Simulation summary

rhombohedral Ti₂ZrMoC₄ [R3m, No. 160]; PET-OMAD-S (machine-learned potential); volume: 10.6 Å³ per atom
Mn2VS4 [C2/m]; PBEsol; volume: 14.2 Å³ per atom
orthorhombic Zn₂ZrGe₂ [Cmcm, No. 63]; r2SCAN+D3(BJ)-ATM; volume: 16.3 Å³ per atom
cubic NbRu₂In [Fm3̄m, No. 225]; PET-MAD-S 1.6 (machine-learned potential); volume: 16.0 Å³ per atom
BaMo3Te3 [P63/m]; optB88-vdW; volume: 27.1 Å³ per atom
tetragonal ThAgAsO [P4/nmm, No. 129]; PBEsol; volume: 17.6 Å³ per atom
Pt3PdSe8 [R-3m]; r2SCAN+D3(BJ)-ATM; volume: 22.7 Å³ per atom
orthorhombic Ce₄CuPt₃In₂ [Amm2, No. 38]; r²SCAN; volume: 22.8 Å³ per atom
orthorhombic TiMo₂Ge₆ [C222, No. 21]; r²SCAN; volume: 15.3 Å³ per atom
NdH2O2Cl [P21/m]; MACE-MPA-0 (machine-learned potential); volume: 12.8 Å³ per atom [measured: volume = 12.58 Å³/atom (diffraction)]
tetragonal KVN₂ [I4₁/amd, No. 141]; OFR2; volume: 17.3 Å³ per atom
triclinic NiPd₂Sn₄ [P1, No. 1]; r2SCAN+rVV10; volume: 19.4 Å³ per atom
cubic ordered Mg₀.₅Zn₀.₅Ag [Fm3̄m, No. 225]; r²SCAN; volume: 16.6 Å³ per atom [measured: volume = 16.78 Å³/atom (diffraction)]
orthorhombic IrGa₂O₆ [Pnnm, No. 58]; r2SCAN+D3(BJ); volume: 10.6 Å³ per atom
monoclinic IrCu₂In₃ [C2/m, No. 12]; r2SCAN+rVV10; volume: 16.4 Å³ per atom
SnGe [F-43m]; r²SCAN; volume: 28.8 Å³ per atom
monoclinic Sn₃Se₄S₂ [Cm, No. 8]; rev-vdW-DF2; volume: 25.1 Å³ per atom
Sn2PbCdS4 [P4/mmm]; PET-MAD-S 1.6 (machine-learned potential); volume: 24.2 Å³ per atom
monoclinic Nb₃VMo₂Al₂ [C2, No. 5]; PBEsol; volume: 15.7 Å³ per atom
IrCoPtAl [P4mm]; PET-OMat-S (machine-learned potential); volume: 13.7 Å³ per atom
monoclinic NbS₂Br₂ [C2/m, No. 12]; r2SCAN+D3(BJ); volume: 24.3 Å³ per atom
tetragonal LaPdGeN [P4/nmm, No. 129]; PBEsol; volume: 17.1 Å³ per atom
rutile VO₂; PBEsol; volume: 9.6 Å³ per atom [measured: volume = 9.77 Å³/atom (diffraction)]
monoclinic ZrIr₂Co [C2/m, No. 12]; PBEsol; volume: 14.4 Å³ per atom